Within PBE, SrMg2Bi2(11-20) surface (space group P-3m1, #164) (9.7 Å thick layer) is found to have a surface energy of 0.48 J m-2.

Within PET-OMat-S (machine-learned potential), ordered VTa0.5Nb0.5O4 (space group C222, #21) is found to have a polycrystalline transverse sound velocity of 3.184 km s⁻¹ and a Debye temperature from elastic constants of 455.1 K.

ScGe2SbS5 (space group P3m1, #156) was studied in r2SCAN (remark: doubtful), where its electron effective mass m* equals 0.84 m_0.

Within PBEsol, V2MnFe(1 1 0) surface (space group P4/mmm, #123) (4.0 Å thick layer) is found to have an average distance from each atom to its closest neighbor of 2.306 Å, a separation of the film's two opposite outermost atomic planes of 1.985 Å and a smallest interatomic separation of 2.303 Å.

Be2YTaSi2 (space group P-3m1, #164) was studied in PBEsol, where its ΔE_f equals -0.55 eV per atom.

In2AlAs3(1 0 0) surface (space group I-4m2, #119) (8.5 Å thick layer) was studied in LDA (remark: doubtful: it includes the strain energy of another functional's geometry), where its surface energy equals 0.70 J m-2.

Within PBEsol, CoMn (space group R-3m, #166) (remark: doubtful) is found to have a mean atomic volume of 10.2 Å³/atom.

Within PBEsol, IrCu4Al5 (space group P4/m) is found to have a density of states N(E) averaged over approximately E_F ± 0.4 eV of 0.233 states/eV per atom.

WTiO4(1 0 0) surface (space group I-4m2, #119) (5.9 Å thick layer) was studied in r2SCAN (remark: doubtful: it includes the strain energy of another functional's geometry), where its surface energy equals 1.43 J m-2.

CuPbO2 (space group P4mm) was studied in LDA (remark: doubtful), where its density of states N(E) averaged over approximately E_F ± 0.2 eV equals 0.269 states/eV per atom.

TiSnSe4 (space group P2/m) was studied in LDA, where its density of states N(E) averaged over approximately E_F ± 0.2 eV equals 0.310 states/eV per atom.

ordered InP0.5Sb0.5 (space group R3m, #160) was studied in PBEsol, where its elastic constant C44 equals 21.27 GPa.

In experiments on unstrained TlScS2 (P63/mmc), the band gap is 1.51 eV (optical). TlScS2 (space group P63/mmc) (under +1% of biaxial strain in the (0001) plane) was studied in LAK, where its computed largest energy gap near the Fermi level equals 1.370 eV and its computed gap between the highest occupied and lowest unoccupied levels equals 1.370 eV.

Within PBE, Ag_Ba in Ba2NbZrO6 (space group P4/mmm, #123) (1 out of 8) is found to have a density of states N(E) averaged over approximately E_F ± 0.4 eV of 0.173 states/eV per atom.

Within MACE-MPA-0 (machine-learned potential), BaSrTiSnO6 (space group Pmm2, #25) (remark: doubtful: the cell and its end members may not have kept one structure) is found to have a mixing energy relative to Ba2TiSnO6 and Sr2TiSnO6 in the P4mm structure of 3.546 meV per atom.

Within PBEsol, V_O^0 in MnO (space group R-3m, #166) (supercell size: 28 atoms) is found to have a mean outward relaxation of the nearest neighbours around the defect of -0.112 Å and a maximum atomic displacement in the host lattice of 0.114 Å.

Within LDA, TaMoC2(11-20) surface (space group P-6m2, #187) (8.8 Å thick layer) is found to have an E_vac − E_F of 4.35 eV.

Within PBE+D3(BJ), a free-standing 2D crystal of As2Te3 (space group C2/m, #12) (2L) is found to have a conduction band minimum below the vacuum level of 4.15 eV.

In experiments on SiO2 (alpha quartz, P3121), the formation enthalpy is -910.7 kJ/mol (single crystal, 298.15 K). SiO2 (space group P6322) was studied in PBE, where its ΔE_f equals -2.78 eV per atom.

In substituting for Si in Y5Si3 (space group P63/mcm) (1 in 12) was studied in PET-MAD-S 1.6 (machine-learned potential), where its energy of substitution equals 0.77 eV.

The (11-20) surface of Sn4PbS3Te2 (space group R3m) (6.5 Å film) was studied in PBE, where its valence band maximum below the vacuum level equals 4.40 eV.

As measured, NiAs2 (Pa-3) has a volume of 16.01 Å³/atom (diffraction). Within PW91, pyrite-type NiAs2 (space group Pa-3, #205) is found to have a mean atomic volume of 16.3 Å³/atom.

V_Ga^0 (next to 1 Ga and 3 S) in ordered GaSe0.5S0.5 (space group P-6m2, #187) (supercell size: 32 atoms) was studied in PBE+D3(BJ), where its mean outward relaxation of the nearest neighbours around the defect equals 0.125 Å and its maximum atomic displacement in the host lattice equals 1.100 Å.

Within PBE, ordered Cd0.5Zn0.5Te(11-20) surface (space group P3m1, #156) (9.0 Å thick layer) is found to have a valence band maximum below the vacuum level of 5.41 eV.

Within MACE-MPA-0 (machine-learned potential), B_i^0 in TaNbN (space group P31m, #157) (relative to the pure elements, supercell of 27 atoms) is found to have a defect formation energy of -0.03 eV.

Within PBE+D3(BJ), a free-standing 2D crystal of ordered W0.5Mo0.5S2 (space group Pm, #6) (number of layers: 1) is found to have an average distance from each atom to its closest neighbor of 2.405 Å, a thickness d from the bottommost to the topmost atom of 3.145 Å, an a-axis lattice constant of 3.156 Å and a b-axis lattice constant of 5.467 Å.

Within MACE-MPA-0 (machine-learned potential), ordered Mg1.5Zn0.5SnO4 (space group R-3m, #166) is found to have a mean atomic volume of 11.7 Å³/atom.

Within PBEsol, a thin (001)-oriented layer of NbH (thickness ≈ 8 Å) is found to have an E_vac − E_F of 3.80 eV.

Al_Sb^0 in ordered AlP0.5Sb0.5 (space group P-4m2, #115) (supercell size: 32 atoms) was studied in PBEsol (remark: doubtful: the moment doesn't fit the electron count, so bands are partly filled on this k-mesh), where its total magnetic moment per cell equals 1.556 Bohr magnetons and its maximum site-projected spin moment equals 0.141 Bohr magnetons.

Bi_Ta in TaNb2C3 (space group P2/m, #10) (1 out of 4) was studied in SevenNet-l3i5 (machine-learned potential), where its energy of substitution equals 7.64 eV.

The (110) surface of NbP (space group I41md) (5.9 Å film) was studied in PET-OMAD-S (machine-learned potential), where its surface energy equals 2.41 J m-2.

CuTe2Br(0 1 0) surface (space group P21/c, #14) (9.6 Å thick layer) was studied in PBE, where its conduction band minimum below the vacuum level equals 5.19 eV.